At the DFT-PBEsol level, a Cr(Fe) center in tetragonal AgFeNi6 (P4/mmm, #123) (1 in 4) shows a largest on-site spin moment of 2.831 Bohr magnetons.

According to HSEsol, a Ga(Pt) center (next to 8 Ni and 4 Pt) in monoclinic Co2Ni5Pt5 (C2/m, #12) (1 in 15) has a largest on-site spin moment of 2.310 Bohr magnetons.

According to hybrid DFT (HSE06), the (11-20) surface of rhombohedral FeLa2O6Sn (R-3, #148) (8.7 Å film) (remark: not the ground state) has a largest on-site spin moment of 4.154 Bohr magnetons.

According to r2SCAN+rVV10, a Nb(Si) center (site 1 of 2) in two-layer pseudowollastonite (CaO3Si) (1 in 6) (remark: doubtful: differences from other cells or methods may come from unequal k-meshes, smearings or other settings) has a largest on-site spin moment of 0.435 Bohr magnetons.

At the HLE16 level, a v(Ge)^0 center (next to 2 Ge and 2 Si) in tetragonal GeSi (P-4m2, #115) (64-atom cell) shows a largest on-site spin moment of 0.291 Bohr magnetons.

According to DFT-PBEsol, cubic MoRb3Se4 (I-43m, #217) has a largest on-site spin moment of 0.609 Bohr magnetons.

According to HISS, a free-standing 2D crystal of monoclinic Hf2S8SnV (P2/m, #10) (2 layers) has a largest on-site spin moment of 1.086 Bohr magnetons.

At the mTASK level, orthorhombic CoRb2S2 (Ibam, #72) (remark: not the ground state) shows a largest on-site spin moment of 2.607 Bohr magnetons.

According to r2SCAN0, a Mo(Cu) center in alpha-CuGaO2 (14.3% Mo) (remark: doubtful: the result may have an error that comes from the set-up or the analysis) has a largest on-site spin moment of 2.519 Bohr magnetons.

At the M06-SX level, a neutral Rb vacancy in Rb2OsF6 (P-3m1) (27-atom cell) (remark: doubtful: the cell's symmetry or starting geometry may have kept it from a lower structure) shows a largest on-site spin moment of 1.974 Bohr magnetons.

According to hybrid DFT (HSE06), trigonal Ba3O9ScTi2 (P-3m1, #164) has a largest on-site spin moment of 0.215 Bohr magnetons.

According to DFT (r2SCAN), a v(Sb)^0 center in tetragonal Ga4P3Sb (I-42m, #121) (32-atom cell) has a largest on-site spin moment of 0.069 Bohr magnetons.

According to PBEsol+U, the (001) surface of orthorhombic CrO3Y (7.8 Å film) (remark: not the ground state) has a largest on-site spin moment of 2.837 Bohr magnetons.

At the DFT (LDA) level, the (001) surface of orthorhombic Cr6PtRh5 (Immm, #71) (11.2 Å film) (remark: doubtful: the cells may be in different spin or electronic states, so their differences needn't come from the stated change) shows a largest on-site spin moment of 2.743 Bohr magnetons.

At the hybrid DFT (HSE06) level, the (11-20) surface of trigonal O6UV2 (P-31m, #162) (9.9 Å film) shows a largest on-site spin moment of 1.364 Bohr magnetons.

At the hybrid DFT (HSE06) level, a Pb(Sn) center in tetragonal NiPd9Sn2 (P4/mmm, #123) (1 in 4) (remark: doubtful) shows a largest on-site spin moment of 1.492 Bohr magnetons.

According to DFT (r2SCAN), the (001) surface of monoclinic Ba2CuO8P2 (C2/m, #12) (13.2 Å film) (remark: not the ground state) has a largest on-site spin moment of 0.695 Bohr magnetons.

According to N12, Ca2FeSbO6 (P21/c) (remark: not the ground state) has a largest on-site spin moment of 3.870 Bohr magnetons.

At the hybrid DFT (HSE06) level, the (001) surface of orthorhombic O3VY (10.4 Å film) shows a largest on-site spin moment of 1.634 Bohr magnetons.

At the hybrid DFT (HSE06) level, the (100) surface of GdZnAsO (P4/nmm) (7.9 Å film) shows a largest on-site spin moment of 6.852 Bohr magnetons.

According to DFT (r2SCAN), an Ag(Mg) center in tetragonal BaBiFMg (P4/nmm, #129) (1 in 8) has a largest on-site spin moment of 0.112 Bohr magnetons.

According to DD-r2SCANH, Te substituting for Br (site 2 of 2) in FeZrBr6 (C2/m) (1 in 24) (remark: doubtful: the run may have ended in a false, metastable or unconverged electronic or spin state) has a largest on-site spin moment of 3.720 Bohr magnetons.

At the r2SCAN+D3(BJ) level, a free-standing 2D crystal of monoclinic Hf3Se6Te2V (Pm, #6) (2 layers) shows a largest on-site spin moment of 1.625 Bohr magnetons.

According to r2SCAN+rVV10, Cr substituting for Nb in NbAs2 (C2/m) (16.7% Cr) has a largest on-site spin moment of 2.215 Bohr magnetons.

At the hybrid DFT (HSE06) level, a slab cut parallel to the (0001) plane of IrO6Ru2 (about 8 Å thick ({111} on the underlying cubic axes), with Se for the outermost O) shows a largest on-site spin moment of 1.203 Bohr magnetons.

At the DFT-PBEsol level, NdSF (P4/nmm) shows a largest on-site spin moment of 2.968 Bohr magnetons.

At the TASK level, cubic Ba2IrNiO6 (Fm-3m, #225) shows a largest on-site spin moment of 1.755 Bohr magnetons.

At the LAK level, MnGa2Se4 (I-4) shows a largest on-site spin moment of 4.387 Bohr magnetons. Measurements on MnGa2Se4 (I-4) find an ordered moment of 4.8 μB (for Mn, neutron powder diffraction at 4.2 and 3 K).

According to hybrid DFT (HSE06), a free-standing 2D crystal of trigonal BrCrSe (P3m1, #156) (2 layers) has a largest on-site spin moment of 3.222 Bohr magnetons.

According to hybrid DFT (HSE06), the (100) surface of tetragonal Br5Cs2MoO (I4mm, #107) (15.0 Å film) has a largest on-site spin moment of 0.480 Bohr magnetons.

According to DFT (LDA), monoclinic Cl6MgV2 (C2/m, #12) (remark: not the ground state) has a largest on-site spin moment of 3.091 Bohr magnetons.

According to MVS, Mg2Ga2AlVS6Se2 (Cm) has a largest on-site spin moment of 1.760 Bohr magnetons and a median optical excitation energy of 6.659 eV.